| formula | symmetry | case | method | remark | highest phonon wavenumber at q = 0 (without LO–TO splitting) [1/cm] | measured |
|---|---|---|---|---|---|---|
| monoclinic Ba₄AsSe₂Cl | P2/m | - | r²SCAN | without LO-TO splitting | 147 | - |
| hexagonal W₂GeC | P6₃/mmc | - | optB88-vdW | without LO-TO splitting | 616 | - |
| monoclinic Na₂YSbSe₄ | P2/m | - | MACE-MPA-0+D3(BJ) (machine-learned potential) | without LO-TO splitting | 213 | - |
| tetragonal ordered Ba₀.₈Ca₀.₂Se | I4/mmm | with the lattice vectors of Ba₄CaTe₅ | r²SCAN | without LO-TO splitting | 176 | - |
| cubic BAsO₄ | F4̄3m | with the lattice vectors of BNbO₄ | r²SCAN | without LO-TO splitting | 904 | - |
| YTiSb | P4/nmm | - | GGA-PBEsol | without LO-TO splitting | 255 | - |
| rhombohedral Cd₆ZnTe₇ | R3m | - | PET-OMat-S (machine-learned potential) | without LO-TO splitting | 171 | - |
| SrN6 | Fddd | at 2.5 GPa | AM05 | without LO-TO splitting | 2161 | - |
| RuPtNiAl3 | P4mm | - | GGA-PBEsol | without LO-TO splitting | 407 | - |
| NiAs-type NbS | P63/mmc | +1% uniaxial strain along [1-100] | GGA-PBEsol | without LO-TO splitting | 396 | - |
| orthorhombic YPd | Cmcm | - | r²SCAN | without LO-TO splitting | 169 | - |
| hexagonal ScN | P6̄m2 | - | GGA-PBEsol | without LO-TO splitting | 331 | ScN (Fm-3m): highest zone-centre phonon = 340.7 cm⁻¹ (film, spectroscopic ellipsometry) |